DFT results

chalcopyrite AgInS2
functional: PET-OMAD-S (machine-learned potential)
atomic volume: 23.9 Å^3/atom
expt.: volume 24.16 Å³/atom (diffraction)

YGa2ScN4 (P-42m, #111)
functional: MACE-MPA-0 (machine-learned potential)
atomic volume: 14.1 Å^3/atom

In3Ga2P5 (Imm2, #44)
functional: PET-MAD-S 1.6 (machine-learned potential)
atomic volume: 23.4 Å^3/atom

ZnSnN2 (Pca21, #29)
functional: PET-MAD-S 1.6 (machine-learned potential)
atomic volume: 13.6 Å^3/atom

TaNbP2 (Pmm2)
functional: DFT-PBE
atomic volume: 16.0 Å^3/atom

In2Ga2As3Sb (Pm, #6)
functional: DFT-PBEsol
atomic volume: 26.8 Å^3/atom

CuAu-ordered GaAlAs2 (P-4m2)
functional: GFN1-xTB (tight binding)
atomic volume: 22.8 Å^3/atom

V2CoNiSi2 (P-4m2)
functional: SevenNet-l3i5 (machine-learned potential)
atomic volume: 13.5 Å^3/atom